Task: estimate the hybrid DFT (HSE06) result for cubic O$_6$PuRa$_2$Ti (Fm$\bar{3}$m, #225).
Answer: calculated E$_g$^dir 3.45 eV

Q: What does hybrid DFT (HSE06) give for Tl5I3Br2 (C2/m)?
A: The calculated E$_g$^dir is 2.61 eV, the bandgap calculated with spin–orbit coupling (SOC) is 2.26 eV and the calculated lowest direct energy gap with spin–orbit effects is 2.26 eV.

Task: estimate the hybrid DFT (HSE06) result for monoclinic CoCs$_3$O$_5$Rb$_3$Zn (Cm, #8).
Answer: calculated E$_g$^dir 2.72 eV

Task: estimate the hybrid DFT (HSE06) result for triclinic CuF$_8$Na$_2$Rh (P$\bar{1}$, #2).
Answer: calculated E$_g$^dir 2.49 eV

Task: estimate the hybrid DFT (HSE06) result for monoclinic Al$_2$O$_{11}$Se$_4$ (Pc, #7).
Answer: calculated E$_g$^dir 4.73 eV and bandgap calculated with spin–orbit coupling (SOC) 4.70 eV

Q: What does r²SCAN+rVV10 give for monoclinic La$_2$NpRb$_2$S$_6$ (C2/m, #12)?
A: The calculated E$_g$^dir is 1.44 eV and the bandgap calculated with spin–orbit coupling (SOC) is 1.28 eV.

Task: estimate the hybrid DFT (HSE06) result for γ-TeO2 (P212121).
Answer: calculated E$_g$^dir 4.46 eV, bandgap calculated with spin–orbit coupling (SOC) 4.11 eV and calculated lowest direct energy gap with spin–orbit effects 4.33 eV
Experimentally, TeO2 (P41212) has an optical gap of 3.69 eV (from a Tauc plot for an indirect gap, at room temperature, by diffuse reflectance, on a powder). Experimentally, TeO2 (alpha-TeO2 (paratellurite), P41212) has a smallest direct gap of 3.79 eV (powder, diffuse reflectance spectroscopy).

Task: estimate the hybrid DFT (HSE06) result for rhombohedral AcFrS$_2$ (R$\bar{3}$m, #166).
Answer: calculated E$_g$^dir 3.61 eV, bandgap calculated with spin–orbit coupling (SOC) 3.42 eV and calculated lowest direct energy gap with spin–orbit effects 3.42 eV

Q: What does hybrid DFT (HSE06) give for tetragonal O$_4$SnV (I4$_1$md, #109)?
A: The calculated E$_g$^dir is 2.76 eV and the bandgap calculated with spin–orbit coupling (SOC) is 2.76 eV.

Q: What does hybrid DFT (HSE06) give for TlSr2YBr8 (P2/m)?
A: The calculated E$_g$^dir is 4.41 eV, the bandgap calculated with spin–orbit coupling (SOC) is 4.29 eV and the calculated lowest direct energy gap with spin–orbit effects is 4.36 eV.

Task: estimate the hybrid DFT (HSE06) result for triclinic C$_{10}$H$_{23}$NOZn (P$\bar{1}$, #2).
Answer: calculated E$_g$^dir 5.31 eV and bandgap calculated with spin–orbit coupling (SOC) 5.31 eV

Task: estimate the DFT (r2SCAN) result for cubic Ca$_3$F$_8$Hg (Pm$\bar{3}$m, #221).
Answer: calculated E$_g$^dir 4.17 eV and bandgap calculated with spin–orbit coupling (SOC) 3.80 eV

Task: estimate the hybrid DFT (HSE06) result for hexagonal Al$_3$BC$_3$ (P6$_3$/mmc, #194).
Answer: calculated E$_g$^dir 3.23 eV and bandgap calculated with spin–orbit coupling (SOC) 2.62 eV

Task: estimate the hybrid DFT (HSE06) result for MgMnTeO6 (P-31c).
Answer: calculated E$_g$^dir 4.02 eV and bandgap calculated with spin–orbit coupling (SOC) 3.99 eV

Q: What does hybrid DFT (HSE06) give for triclinic C$_9$H$_6$N$_2$O$_2$S (P$\bar{1}$, #2)?
A: The calculated E$_g$^dir is 2.97 eV and the bandgap calculated with spin–orbit coupling (SOC) is 2.97 eV.

Task: estimate the r²SCAN+rVV10 result for trigonal strontium phosphide (Sr$_3$P$_2$) (P$\bar{3}$m1, #164).
Answer: calculated E$_g$^dir 1.61 eV